PBE gives a (001)-oriented rock salt TiN surface (d_slab = 10.5 Å) a work function of 2.65 eV. When TiN (Fm-3m) is measured, the work function is 3.74 eV (approximate value).
PBE predicts that an ultrathin sheet of MoSeTe (space group P6_3mc) (2L) (remark: doubtful) has an ionisation energy of 5.47 eV.
LDA gives an ultrathin sheet of VS2 (space group P-3m1) (3L) a cleaving energy of 0.30 J m-2.
rigid-ion Morse (force field) predicts that LiFeO2 (space group I41/amd) has a volume per atom of 8.4 Å³ per atom.
HSE06@PBE predicts that a (010)-oriented Nb2O5 surface (space group Pmmn) (d_slab = 12.9 Å) has a calculated smallest valence-to-conduction band gap at the same k-point of 4.221 eV. Experimentally, bulk Nb2O5 (orthorhombic T-phase, Pbam) has a band gap of 3.42 eV (powder, UV-vis spectroscopy).
LDA gives ordered Si0.625Ge0.375 (space group P-43m) an elastic Debye temperature θD of 501.8 K.
PBE predicts that IrO2 (space group P42/mnm) has a volume per atom of 10.9 Å³ per atom. In experiments on it, the volume is 10.68 Å³/atom (diffraction).
PBEsol predicts that a (010)-oriented Ga4InAlP4As2 surface (space group Cm) (d_slab = 11.9 Å) has an electron affinity of 4.45 eV.
PBE predicts that substitutional oxygen on the nitrogen site (ON) (site 2 of 3) in ordered Sc0.75In0.25N (space group Fmmm) (1/16 substitution) has an a of 6.433 Å, a b-axis length of 9.121 Å, a c lattice constant of 12.92 Å, a mean distance between the dopant and its 6 nearest neighbours of 2.331 Å and a volume change per atom of -0.239 %.
PBEsol gives an ultrathin sheet of SnSeO4 a mean nearest-neighbor separation of 1.748 Å, a thickness d from the bottommost to the topmost atom of 5.430 Å, an a of 5.628 Å, a b-axis length of 7.875 Å and an average bond length from Se to its 4 closest atoms of 1.674 Å.
LAK predicts that a neutral Mo-on-Zr antisite in ZrMoS4 (space group P-6m2) (24-atom cell) has a density of states within about 0.4 eV of the Fermi energy of 0.291 states/eV per atom.
SevenNet-0 (machine-learned potential) predicts that a (010)-oriented Ti2CN surface (space group Pmmn) (d_slab = 8.5 Å) has a γ_surf of 1.56 J m-2.